C10H8AgN3O2 (P2/c): theory against experiment

Volume: calculated: r²SCAN+rVV10 9.8 Å³/atom | expt.: 10.35 Å³/atom (220 K, diffraction)